Calculated properties

Zr₄C₃N [R3̄m, #166], biaxial ε_∥ = -0.75%, (0001) plane by WC => electronic DOS in a window of about ±0.2 eV centered on the Fermi energy 0.176 states/eV per atom
CdAl₃ [P6̄m2, #187] by r²SCAN => bulk modulus K 78 GPa
BeLa₂P₂Te [P6̄m2, #187] by LDA (VWN) => theoretical band-gap energy 1.3 eV
BaSrTi2O6 [Fm-3m], +1.5% biaxial strain in the (001) plane by MACE-MPA-0+D3(BJ) (machine-learned potential) => mean atomic volume 13 Å3/atom
CsPbBr2I [Amm2], +3% uniaxial strain along [100] by PBEsol => a-axis length 6.263 Å, lattice parameter b 11.68 Å, cell length c 12.19 Å, crystal density 4.670 g/cm^3, mean distance to the closest neighbouring atom 3.140 Å, shortest I–X distance (X in the first shell) 3.118 Å
brownmillerite Sr₂In₂O₅ by PBEsol => mean atomic volume 15 Å3/atom; vs measured: volume 15.46 Å³/atom (diffraction)
Hf₃SnO₈ [P4/mmm, #123] by PBEsol0 => theoretical band-gap energy 3.7 eV
NaVMo₂O₈ [C2/c, #15] by PBE+U => maximum site-projected spin moment 1.840 μ_B
BN (boron nitride) [P6̄m2, #187] by rev-vdW-DF2 (remark: doubtful) => cell length c 6.523 Å; vs measured: a = 2.504, c = 6.661 Å (α, hexagonal)
ordered In₀.₅Al₀.₅P₀.₅As₀.₅ [Pmm2, #25], biaxial ε_∥ = -1.5%, (001) plane by HSE06@PBE => theoretical band-gap energy 1.7 eV
Sn₂TiS₆ [C2/m, #12] by rev-vdW-DF2 => formation energy per atom -0.8 eV atom⁻¹
ordered CuAl₀.₅Ga₀.₅S₂ [I4̄, #82], biaxial ε_∥ = -3%, (001) plane by PBE+D3 => effective mass of electrons 0.18 mₑ
WRh3 [P63/mmc] by PBE => electronic DOS in a window of about ±0.2 eV centered on the Fermi energy 0.743 states/eV per atom
ordered Mg₀.₇₅Cd₀.₁₂₅Zn₀.₁₂₅O [C2/m, #12], +1.5% uniaxial strain parallel to [100] by PBE => mean atomic volume 10 Å3/atom
PbZnTe₂ [P6̄m2, #187], at a pressure of 1 GPa by HSE06@PBE => theoretical band-gap energy 0.4 eV
Ba₂SrSn₃O₉ [Cmmm, #65] by PBEsol => mean atomic volume 14 Å3/atom